First-principles data

r2SCAN run on Ni5LaGe2 (No. 71) finished: average volume per atom = 15 Å³/atom
r2SCAN run on Sn2InPt3Ce3 (No. 38) finished: PDOS(E_F) of cerium 5d orbitals per eV per atom of Ce = 0.28, PDOS(E_F) of cerium 4f orbitals per eV per atom of Ce = 1.76, PDOS(E_F) of platinum 5d orbitals per eV per atom of Pt = 0.066, PDOS(E_F) of indium 5s orbitals per eV per atom of In = 0.013, PDOS(E_F) of indium 5p orbitals per eV per atom of In = 0.17, PDOS(E_F) of tin 5s orbitals per eV per atom of Sn = 0.012
r2SCAN+rVV10 run on Na2CaPbCl8 (P2/m) finished: formation energy from the elements = -1.8 eV per atom
r2SCAN+U run on Ni2Li3SbO6 (No. 12) finished: valence-band separation E_v1 − E_v2 within the VBM spin channel = 0.00 eV
r2SCAN+rVV10 run on C16H14IN3O2 (P1) finished: rate of change of the band gap with pressure = -142 meV/GPa, calculated volume deformation potential of the band gap a_V = 1.71 eV, calculated derivative of the smallest direct gap with respect to ln V = 1.89 eV, bulk modulus (K) = 12.0 GPa
r2SCAN+rVV10 run on AgLaPb2S4 (No. 63) finished: average QTAIM atomic volume of Ag = 19.6 Å^3, average QTAIM atomic volume of Pb = 23.6 Å^3, average QTAIM atomic volume of La = 21.9 Å^3, average QTAIM atomic volume of S = 27.5 Å^3
r2SCAN run on IrRu4Y2B4 (No. 69) finished: average volume per atom = 14 Å³/atom
HSE06 run on KGaSb4 (Pnma) finished: calculated band gap E_g = 0.8 eV
r2SCAN run on Sn2AuBa2 (No. 12) finished: average volume per atom = 35 Å³/atom
r2SCAN run on ordered Rb0.75Li0.25Si (No. 62) finished: formation energy from the elements = -0.2 eV per atom
r2SCAN run on Zn3IrSr3 (No. 12) (remark: metallic, and in good metals electrons carry most of the heat) finished: bulk-to-shear modulus ratio = 2.20, longitudinal elastic wave velocity (v_l) = 3.17 km s⁻¹, v_t = 1.69 km s⁻¹, average sound speed v_avg = 1.89 km s⁻¹, θ_D = 187 K, minimal lattice thermal conductivity (k_min) = 0.40 W/mK
r2SCAN run on Sn2In3Ni5 (No. 63), tin-119 Mössbauer spectra finished: ⟨δ⟩ relative to CaSnO3 or SnO2 = 1.58 mm/s
r2SCAN+rVV10 run on BiAg4Ba2As3 (No. 115) finished: incompressibility = 65 GPa
r2SCAN+rVV10 run on C5H4O3N2 (No. 36) finished: m_e*[010] = 2.4 mₑ, m_e* along a = 5.0 mₑ, effective mass of electrons along the crystallographic c axis = 5.1 mₑ
r2SCAN+U run on Ni7GdO12 (No. 204) finished: ε_1 at 633 nm = 1.4, imaginary part of the dielectric constant at a wavelength of 633 nm = 6.3
r2SCAN run on Ga3Cr4Nb2C3 (No. 15) finished: nearest-neighbour Cr–C distance = 1.99 Å, nearest-neighbour Nb–C distance = 2.17 Å, nearest-neighbour Cr–Ga distance = 2.64 Å
r2SCAN+rVV10 run on AgCuHgSnSe4 (I-4) finished: C11 = 67.9 GPa, C12 = 51.3 GPa, C13 = 51.6 GPa, C33 = 74.3 GPa, C44 = 19.9 GPa, C66 = 24.7 GPa
r2SCAN run on Eu(SCN)2 (C2/c) finished: average volume per atom = 18 Å³/atom [experiment: volume 18.84 Å³/atom (diffraction)]
r2SCAN run on Ru4MnV3 (No. 166), ruthenium-99 Mössbauer spectra finished: mean isomer shift δ with respect to metallic ruthenium = 0.02 mm/s
r2SCAN run on AuRh2S4 (Fd-3m) finished: absorption cross section per particle volume (C_abs/V) for a small sphere immersed in water, 400 to 700 nm = 12 μm²/μm³, absorption cross section per particle volume (C_abs/V) for a small sphere immersed in water, 700 to 1350 nm = 2.7 μm²/μm³
r2SCAN run on Ru2PtGa3 (Cmmm) finished: ruthenium 4d occupation number per atom = 7.5, centre of gravity of the occupied Ru 4d states with respect to the Fermi energy = -2.23 eV, platinum 5d occupation number per atom = 9.0, centre of gravity of the occupied Pt 5d states with respect to the Fermi energy = -3.85 eV, gallium 4s occupation number per atom = 1.0, centre of gravity of the occupied Ga 4s states with respect to the Fermi energy = -7.83 eV
r2SCAN run on MgHfCo2 (P4/mmm) finished: ε_1 at 633 nm = 2.4, imaginary part of the dielectric constant at a wavelength of 633 nm = 25
r2SCAN+U shifted to the HSE06 gap run on IrNiNaF6 (No. 163) finished: refractive index at 589 nm (E ⊥ c) = 1.59, index of refraction along c at a wavelength of 589 nm = 1.54
r2SCAN run on SnCuPd4 (No. 12) finished: copper electric field gradient (V_zz) = 2.55 ×10²¹ V/m², Cu-site field-gradient asymmetry parameter = 0.43, absolute value of the nuclear quadrupole coupling constant of copper = 13.6 MHz, maximum copper nuclear quadrupole resonance (NQR) frequency = 7.00 MHz, tin electric field gradient (V_zz) = -5.13 ×10²¹ V/m², Sn-site field-gradient asymmetry parameter = 0.87
r2SCAN run on GaZnAg5 (No. 123) finished: perceptual lightness L* = 95, CIELAB a* = -3, b* (CIELAB color) = 8, C*_ab = 8
r2SCAN run on GaLa4 (No. 114) finished: magnetic moment = 0.0 μ_B/atom
r2SCAN shifted to the HSE06 gap run on Bi2LaK3O6 (No. 164) finished: zero-frequency electronic refractive index = 1.90, optical permittivity ε_opt = 3.62, refractive index at 589 nm = 1.96, birefringence Δn at long wavelengths = 0.054, refractive-index anisotropy at 589 nm = 0.068, V-number = 21
r2SCAN run on In5Ir2La4 (No. 10) finished: average volume per atom = 27 Å³/atom
r2SCAN run on AlLi5O4 (No. 59) finished: nearest-neighbour Al–O distance = 1.76 Å, nearest-neighbour Li–O distance = 1.92 Å
r2SCAN+rVV10 run on Rb4Au2BiP (Amm2) finished: average volume per atom = 35 Å³/atom
r2SCAN run on Al2MgLa8 (No. 71) finished: plasma frequency ω_p = 2.41 eV, square root of the mean-square Fermi velocity = 2.30 ×10⁵ m/s, ρλ = 21.4 ×10⁻¹⁶ Ω m², plasma frequency along the direction where it is lowest = 2.31 eV, ω_p,max = 2.55 eV, product of bulk resistivity and mean free path (ρ_0λ) along the optimal axis = 18.9 ×10⁻¹⁶ Ω m²
r2SCAN run on Np3NaRb2O12 (No. 166) finished: rubidium electric field gradient (V_zz) = 0.95 ×10²¹ V/m², Rb-site field-gradient asymmetry parameter = 0.00, absolute value of the nuclear quadrupole coupling constant of rubidium = 3.08 MHz, maximum rubidium nuclear quadrupole resonance (NQR) frequency = 1.54 MHz, sodium electric field gradient (V_zz) = 1.06 ×10²¹ V/m², Na-site field-gradient asymmetry parameter = 0.00